Within r2SCAN meta-GGA, a neutral lead vacancy defect (Vac_Pb) (site 2 of 2) in CsTlPb2F6 (R3) (vs. pure elements, 30 atoms/cell) (remark: doubtful: it includes the strain energy of another functional's geometry) is found to have a formation energy of 4.2 eV. Within DFT (PBE), molybdenum mononitride (10-10) (P6_3/mmc) (9.9-Å-thick slab) is found to have a vacuum work function of 4.7 eV. In the lab, MoN (phase not stated) shows a work function of 5.33 eV (capacitor top electrode material). rock-salt lead telluride (110) (Fm-3m) (9.3-Å-thick slab) was studied in revPBE, where its electron affinity (EA) equals 3.7 eV. In experiments on PbTe (Fm-3m), the electron affinity is 4.6 eV. Within DFT (PBE), Ti3TaNi2Al6 (100) (P2/m) (6.7-Å-thick slab) is found to have a vacuum work function of 4.6 eV. Within MS2, a sheet of HfSeTe (remark: doubtful) is found to have a vacuum work function of 4.9 eV. Within r2SCAN meta-GGA, the (100) surface of RuNiGeSi (P21) (14.0 Å film) is found to have a ⟨d_NN⟩ of 2.389 Å, a separation of the film's two opposite outermost atomic planes of 12.52 Å and a minimum nearest-neighbour distance of 2.357 Å. Within DFT (PBEsol), a phosphorus atom occupying a carbon lattice site (P_C) in Zr3CN2 (P-1) (1-in-4 replacement) is found to have a density of electronic states g(E) within roughly 0.4 eV on either side of the Fermi level of 0.304 states/eV per atom. The (010) surface of TiSiN2O (Cc) (8.7 Å film) was studied in DFT (PBEsol), where its calculated E_g (direct) equals 1.777 eV. wurtzite zinc oxide (10-10) (P6_3mc) (11.2-Å-thick slab) was studied in DFT (PBE), where its ionization potential equals 5.9 eV. Experiment gives it an ionisation energy of 8 eV ((10-10) face). The (11-20) surface of MgZnO2 (R-3m) (7.5 Å film) was studied in DFT (PBEsol), where its surface energy γ equals 1.9 J/m2. Within HSE06@PBE, the (010) surface of ZnWO4 (P2/c) (5.8 Å film) is found to have an ionization potential of 8.7 eV. Within optB86b-vdW, Nb2GeS (Imm2) (remark: doubtful) is found to have a density of electronic states g(E) within roughly 0.2 eV on either side of the Fermi level of 0.195 states/eV per atom. The (010) surface of RbBSe3 (P21/c) (18.4 Å film) was studied in MS2 (remark: doubtful: it includes the strain energy of another functional's geometry), where its surface energy γ equals 0.1 J/m2. Within DFT (PBE), neutral lead on the sulfur site (Pb_S) (site 3 of 3) in Pb7S5Te2 (P-1) (supercell size: 28 atoms) (remark: doubtful) is found to have a M_tot per cell of 0.415 μ_B and a largest atomic spin magnetic moment of 0.212 μ_B. Within DFT (PBEsol), SiGe (001) (C2/m) (slab thickness 13.4 Å, H-passivated) is found to have a nucleus-to-nucleus film thickness excluding hydrogen atoms of 13.12 Å and a shortest distance between non-H atoms of 2.353 Å. Within PET-MAD-S 1.6 (machine-learned potential), a neutral Cd interstitial in Sc6CdIn (P-6m2) (24-atom cell, from the pure elements) is found to have a formation energy of 2.2 eV. Within DFT (PBE), Ca4Sb2Se (P-6m2) is found to have a calculated E_g (direct) of 1.200 eV. Within rev-vdW-DF2, a tungsten atom occupying a molybdenum lattice site (W_Mo) in TaMoSe4 (P-6m2) (1-in-4 replacement) is found to have a ΔE_sub of 0.4 eV. The (001) surface of SrCaGe (Pnma) (13.8 Å film) was studied in PBEsol+D3(BJ), where its ionization potential equals 1.7 eV. Be10ZnCdO12 (P1) was studied in DFT (PBE) (remark: doubtful), where its directionally averaged hole effective mass (harmonic mean) equals 1.765 m_e. Within DFT-LDA, CoFe (010) (Cmmm) (10.0-Å-thick slab) is found to have a vacuum work function of 5.3 eV. Mg6AsP3 (R-3m) was studied in DFT (PBEsol), where its atomic volume equals 22 Å^3/atom. Within r2SCAN meta-GGA, TiNbC2 (110) (P4/mmm) (4.4-Å-thick slab) is found to have a surface energy γ of 1.8 J/m2. δ-titanium hydride (111) (5.1-Å-thick slab) was studied in DFT (PBE), where its surface energy γ equals 1.3 J/m2.